First-principles data

When D019 Fe3Ga (parallel spin alignment) is calculated with TM, the DOS within ~0.2 eV of E_F is 0.559 states/eV per atom, the spin polarization P close to the Fermi level is -36.28 % and the largest local magnetic moment (spin contribution) is 2.257 μ_B. As measured, Fe3Ga (Fm-3m) has an ordered moment of 2.5 μB (for Fe).
When tetragonal Au2SnSb (P4/mmm) (+0.8% [110] uniaxial strain) is calculated with PBEsol+D3, the DOS within ~0.2 eV of E_F is 0.450 states/eV per atom and the average band velocity magnitude at E_F is 11.25 10⁵ m/s.
When hexagonal YNi2In (P63/mmc) is calculated with BEEF-vdW, the DOS within ~0.2 eV of E_F is 0.720 states/eV per atom.
We ran HSEsol on chi-WCo3 and found that its DOS within ~0.2 eV of E_F is 0.223 states/eV per atom, its spin polarization P close to the Fermi level is -15.60 % and its largest local magnetic moment (spin contribution) is 1.116 μ_B.
When cubic RuCu (Pm-3m) is calculated with optB86b-vdW, the DOS within ~0.2 eV of E_F is 1.373 states/eV per atom and the average band velocity magnitude at E_F is 3.528 10⁵ m/s.
We ran BEEF-vdW on NbNi3 (Pmmn) (+1.5% shear strain between [010] and [100]) and found that its DOS within ~0.2 eV of E_F is 0.647 states/eV per atom.
When SrRh2S6 (P-31m) is calculated with r²SCAN-L, the DOS within ~0.2 eV of E_F is 0.460 states/eV per atom.
We ran hybrid DFT (HSE06) on Ta3MoN2 (P3m1) (+3% biaxial strain in the (0001) plane) and found that its DOS within ~0.2 eV of E_F is 0.421 states/eV per atom, its E_strain is 25.89 meV atom⁻¹ and its direction-averaged in-plane stress σ_ip (positive for tension) is 10.96 GPa.